Task: estimate the PBE result for a sheet of BiSb3Te6.
Answer: E_vac − E_VBM 5.0 eV

Task: estimate the PBEsol result for the (11-20) surface plane of GaAl2N3 in P3m1, trigonal (6.2 Å thick layer).
Answer: electron affinity 3.6 eV

Task: estimate the PBE result for Sn2CuAu in P-3m1, trigonal.
Answer: volume 21 A^3/atom

Q: What does rev-vdW-DF2 give for Hf2Sn2PtSe10 in P3m1, trigonal?
A: The enthalpy of formation is -0.7 eV atom⁻¹.

Task: estimate the PBE+D3 result for an isolated sheet of InGaSe2 in P3m1, trigonal (4-layer slab).
Answer: E_vac − E_VBM 5.4 eV

Q: What does LDA (VWN) give for 2H-WTe2 in P63/mmc?
A: The average electron effective mass is 0.42 m₀.

Q: What does PBE give for the (0 1 0) surface plane of FeB-type HfSi (5.7 Å thick layer)?
A: The γ_surf is 1.8 J m-2.

Q: What does r2SCAN give for the (1 0 1) surface plane of RuNiSi4 in P4/mmm, tetragonal (9.5 Å thick layer) (remark: doubtful: it includes the strain energy of another functional's geometry)?
A: The γ_surf is 1.3 J m-2.

Q: What does vdW-DF give for Ti2TaHfSi4 in Pmmm, orthorhombic?
A: The volume is 17 A^3/atom.

Task: estimate the LDA result for WC-type TaC in P-6m2, hexagonal.
Answer: volume 11 A^3/atom
As measured, TaC (Fm-3m) has a volume of 11.04 Å³/atom (diffraction).

Task: estimate the r2SCAN result for the (10-11) surface plane of rhombohedral CdTiO3 (13.0 Å thick layer) (remark: doubtful: it includes the strain energy of another functional's geometry).
Answer: γ_surf 1.2 J m-2

Q: What does PBE give for the (10-10) surface plane of 1T-LiTiS2 in P-3m1, trigonal (11.7 Å thick layer)?
A: The density of electronic states g(E) within roughly 0.2 eV on either side of the Fermi level is 0.366 states/eV per atom.